Simulation summary

r²SCAN+U predicts that FeTiO3 (P-1) has a maximum local magnetic moment of 3.42 μ_B, a saturation magnetisation μ_0M_s of 0.00 T and an energy gain of the FM state over the most stable alternative spin configuration of -3 meV per magnetic atom. In the lab, FeTiO3 (ilmenite, R-3) shows an ordered moment of 4 μB (for Fe).
DFT (r2SCAN) predicts that Ti<sub>6</sub>Os<sub>5</sub>Cd (P4/mmm, tetragonal) (remark: the magnetic order is undecided) has a maximum local magnetic moment of 0.28 μ_B, a saturation magnetisation μ_0M_s of 0.00 T, an abs((N_↑ − N_↓)/(N_↑ + N_↓)) at E<sub>F</sub> of 0.00 % and an energy gain of the FM state over the most stable alternative spin configuration of -2 meV per magnetic atom.
DFT (r2SCAN) predicts that Sc<sub>5</sub>Zr<sub>2</sub>N<sub>8</sub> (Immm, orthorhombic) (remark: the magnetic order is undecided) has a maximum local magnetic moment of 0.24 μ_B, a saturation magnetisation μ_0M_s of 0.06 T, an abs((N_↑ − N_↓)/(N_↑ + N_↓)) at E<sub>F</sub> of 90 % and an energy gain of the FM state over the most stable alternative spin configuration of 2 meV per magnetic atom.
r²SCAN+rVV10 predicts that LiMgTaO<sub>3</sub> (Imm2, orthorhombic) has a maximum local magnetic moment of 0.33 μ_B, a saturation magnetisation μ_0M_s of 0.00 T, an abs((N_↑ − N_↓)/(N_↑ + N_↓)) at E<sub>F</sub> of 0.00 % and an energy gain of the FM state over the most stable alternative spin configuration of -18 meV per magnetic atom.
r²SCAN+U gives K<sub>2</sub>MnV<sub>2</sub>O<sub>7</sub> (P-42<sub>1</sub>m, tetragonal) a maximum local magnetic moment of 4.01 μ_B, a saturation magnetisation μ_0M_s of 0.00 T and an energy gain of the FM state over the most stable alternative spin configuration of -1 meV per magnetic atom.
r²SCAN+U predicts that YTiO<sub>3</sub> (P2<sub>1</sub>, monoclinic) has a maximum local magnetic moment of 0.50 μ_B and a saturation magnetisation μ_0M_s of 0.00 T. Measurements on YTiO3 (Pnma) find an ordered moment of 0.753 μB (for Ti, 2 K, neutron powder diffraction). Measurements on YTiO3 (phase not stated) find a saturation moment per atom of 0.168 μB (4.2 K, b and c are easy axes, magnetization).
DFT (r2SCAN) gives KFeS<sub>2</sub> (P2<sub>1</sub>/c, monoclinic) a maximum local magnetic moment of 3.32 μ_B, a saturation magnetisation μ_0M_s of 0.00 T and an energy gain of the FM state over the most stable alternative spin configuration of -564.4 meV per magnetic atom. As measured, KFeS2 (phase not stated) has an ordered moment of 2.43 μB (single crystal, for Fe, 4.2 K, neutron diffraction).
DFT (r2SCAN) predicts that Cr<sub>6</sub>AlSi<sub>2</sub>B<sub>6</sub> (Cmmm, orthorhombic) (remark: the magnetic order is undecided) has a maximum local magnetic moment of 0.27 μ_B, a saturation magnetisation μ_0M_s of 0.00 T, an abs((N_↑ − N_↓)/(N_↑ + N_↓)) at E<sub>F</sub> of 0.00 % and an energy gain of the FM state over the most stable alternative spin configuration of -1.6 meV per magnetic atom.
DFT (r2SCAN) predicts that Ti<sub>2</sub>Fe<sub>3</sub>Co<sub>3</sub> (P-6m2, hexagonal) has a maximum local magnetic moment of 2.49 μ_B, a saturation magnetisation μ_0M_s of 1.14 T, an abs((N_↑ − N_↓)/(N_↑ + N_↓)) at E<sub>F</sub> of 77 % and an energy gain of the FM state over the most stable alternative spin configuration of 105 meV per magnetic atom.
OFR2 predicts that CoNi3 (P63/mmc) has a maximum local magnetic moment of 1.87 μ_B, a saturation magnetisation μ_0M_s of 1.06 T, an abs((N_↑ − N_↓)/(N_↑ + N_↓)) at E<sub>F</sub> of 80 % and an energy gain of the FM state over the most stable alternative spin configuration of 61 meV per magnetic atom. In the lab, Co0.25Ni0.75 (alloy, fcc, Fm-3m) shows a saturation moment per atom of 0.876 μB (298 K). In the lab, CoNi3 (alloy, Fm-3m) shows an ordered moment of 1.9 μB (for Co, neutron diffuse scattering).
DFT (r2SCAN) gives Ti7Fe17Si8 (Fm-3m) a maximum local magnetic moment of 2.93 μ_B, a saturation magnetisation μ_0M_s of 0.13 T, an abs((N_↑ − N_↓)/(N_↑ + N_↓)) at E<sub>F</sub> of 100 % and an energy gain of the FM state over the most stable alternative spin configuration of 11 meV per magnetic atom.
DFT (r2SCAN) predicts that CoCu2Ga2 (I4/mmm) has a maximum local magnetic moment of 0.90 μ_B, a saturation magnetisation μ_0M_s of 0.16 T, an abs((N_↑ − N_↓)/(N_↑ + N_↓)) at E<sub>F</sub> of 12 % and an energy gain of the FM state over the most stable alternative spin configuration of 5 meV per magnetic atom.
r²SCAN+U gives Mg<sub>4</sub>VO<sub>5</sub> (P-3m1, trigonal) a maximum local magnetic moment of 2.19 μ_B, a saturation magnetisation μ_0M_s of 0.00 T and an energy gain of the FM state over the most stable alternative spin configuration of -311 meV per magnetic atom.
r²SCAN+U gives Cs<sub>6</sub>MnHfO<sub>6</sub> (P2<sub>1</sub>, monoclinic) (remark: the magnetic order is undecided) a maximum local magnetic moment of 3.88 μ_B, a saturation magnetisation μ_0M_s of 0.00 T and an energy gain of the FM state over the most stable alternative spin configuration of 0.0 meV per magnetic atom.
r²SCAN+U gives Ni<sub>3</sub>GeO<sub>5</sub> (C2/m, monoclinic) a maximum local magnetic moment of 1.69 μ_B, a saturation magnetisation μ_0M_s of 0.00 T and an energy gain of the FM state over the most stable alternative spin configuration of -64.1 meV per magnetic atom.
DFT (r2SCAN) predicts that CuAl2-type FeSn<sub>2</sub> has a maximum local magnetic moment of 2.50 μ_B, a saturation magnetisation μ_0M_s of 0.00 T, an abs((N_↑ − N_↓)/(N_↑ + N_↓)) at E<sub>F</sub> of 0.00 % and an energy gain of the FM state over the most stable alternative spin configuration of -63.4 meV per magnetic atom. Measurements on FeSn2 (I4/mcm) find an ordered moment of 1.6 μB (tetragonal, for Fe, neutron diffraction).
DFT (r2SCAN) gives Ba2CdNbO6 (I4/m) a maximum local magnetic moment of 0.16 μ_B, a saturation magnetisation μ_0M_s of 0.08 T, an abs((N_↑ − N_↓)/(N_↑ + N_↓)) at E<sub>F</sub> of 83 % and an energy gain of the FM state over the most stable alternative spin configuration of 13.3 meV per magnetic atom.
DFT (r2SCAN) gives Fe<sub>3</sub>Ag<sub>3</sub>Zn<sub>2</sub> (P4/mmm, tetragonal) (remark: the magnetic order is undecided) a maximum local magnetic moment of 2.85 μ_B, a saturation magnetisation μ_0M_s of 0.00 T, an abs((N_↑ − N_↓)/(N_↑ + N_↓)) at E<sub>F</sub> of 0.00 % and an energy gain of the FM state over the most stable alternative spin configuration of -3 meV per magnetic atom.
DFT (r2SCAN) predicts that GdNbO4 (C2/c) has a maximum local magnetic moment of 6.88 μ_B, a saturation magnetisation μ_0M_s of 0.00 T and an energy gain of the FM state over the most stable alternative spin configuration of -1 meV per magnetic atom.
DFT (r2SCAN) gives ScTc (Pm-3m, cubic) (remark: the magnetic order is undecided) a maximum local magnetic moment of 0.26 μ_B, a saturation magnetisation μ_0M_s of 0.00 T, an abs((N_↑ − N_↓)/(N_↑ + N_↓)) at E<sub>F</sub> of 0.00 % and an energy gain of the FM state over the most stable alternative spin configuration of -4 meV per magnetic atom.
r²SCAN+U gives Nd3Ni2TaO9 (P21/c) (remark: 4f moments left out) a maximum local magnetic moment of 1.66 μ_B, a saturation magnetisation μ_0M_s of 0.00 T and an energy gain of the FM state over the most stable alternative spin configuration of -58.6 meV per magnetic atom.
r²SCAN+U predicts that CuPd<sub>3</sub>O<sub>4</sub> (P2/m, monoclinic) has a maximum local magnetic moment of 0.66 μ_B, a saturation magnetisation μ_0M_s of 0.00 T, an abs((N_↑ − N_↓)/(N_↑ + N_↓)) at E<sub>F</sub> of 0.00 % and an energy gain of the FM state over the most stable alternative spin configuration of -37 meV per magnetic atom.
DFT (r2SCAN) predicts that Ba<sub>4</sub>PbBi<sub>2</sub> (I-42d, tetragonal) has a maximum local magnetic moment of 0.66 μ_B, a saturation magnetisation μ_0M_s of 0.00 T, an abs((N_↑ − N_↓)/(N_↑ + N_↓)) at E<sub>F</sub> of 0.00 % and an energy gain of the FM state over the most stable alternative spin configuration of -16 meV per magnetic atom.
r²SCAN+U predicts that NiScO<sub>3</sub> (R3, rhombohedral) has a maximum local magnetic moment of 1.57 μ_B, a saturation magnetisation μ_0M_s of 0.23 T and an energy gain of the FM state over the most stable alternative spin configuration of 12.1 meV per magnetic atom.
DFT (r2SCAN) gives CrWO<sub>4</sub> (C2/m, monoclinic) a maximum local magnetic moment of 2.34 μ_B, a saturation magnetisation μ_0M_s of 0.00 T and an energy gain of the FM state over the most stable alternative spin configuration of -37.8 meV per magnetic atom.
DFT (r2SCAN) gives CsNa<sub>4</sub>Ba (F-43m, cubic) a maximum local magnetic moment of 0.14 μ_B, a saturation magnetisation μ_0M_s of 0.00 T and an abs((N_↑ − N_↓)/(N_↑ + N_↓)) at E<sub>F</sub> of 0.00 %.
DFT (r2SCAN) gives CoMn4N5 (I4/m) a maximum local magnetic moment of 3.14 μ_B, a saturation magnetisation μ_0M_s of 0.00 T, an abs((N_↑ − N_↓)/(N_↑ + N_↓)) at E<sub>F</sub> of 0.00 % and an energy gain of the FM state over the most stable alternative spin configuration of -94 meV per magnetic atom.
r²SCAN+U gives NiTa2O6 (P321) (remark: the magnetic order is undecided) a maximum local magnetic moment of 1.69 μ_B, a saturation magnetisation μ_0M_s of 0.08 T and an energy gain of the FM state over the most stable alternative spin configuration of -1 meV per magnetic atom. In experiments on NiTa2O6 (P42/mnm), the ordered moment is 1.6 μB (for Ni, 1.5 K, neutron powder diffraction).
DFT (r2SCAN) gives BiNiO<sub>3</sub> (Pnma, orthorhombic) a maximum local magnetic moment of 1.60 μ_B, a saturation magnetisation μ_0M_s of 0.00 T and an energy gain of the FM state over the most stable alternative spin configuration of -28 meV per magnetic atom. In the lab, BiNiO3 (P-1) shows an ordered moment of 1.76 μB (for Ni, 5 K, neutron powder diffraction).
DFT (r2SCAN) predicts that CaPtIr<sub>2</sub>O<sub>6</sub> (Cmmm, orthorhombic) (remark: the magnetic order is undecided) has a maximum local magnetic moment of 0.26 μ_B, a saturation magnetisation μ_0M_s of 0.12 T, an abs((N_↑ − N_↓)/(N_↑ + N_↓)) at E<sub>F</sub> of 1 % and an energy gain of the FM state over the most stable alternative spin configuration of 0.0 meV per magnetic atom.
r²SCAN+U predicts that HfV3O9 (Cmc21) (remark: the magnetic order is undecided) has a maximum local magnetic moment of 0.72 μ_B, a saturation magnetisation μ_0M_s of 0.00 T and an energy gain of the FM state over the most stable alternative spin configuration of 0.0 meV per magnetic atom.
r²SCAN+U gives Ag<sub>2</sub>CuO<sub>4</sub> (P2<sub>1</sub>, monoclinic) a maximum local magnetic moment of 0.63 μ_B, a saturation magnetisation μ_0M_s of 0.00 T and an energy gain of the FM state over the most stable alternative spin configuration of -4 meV per magnetic atom.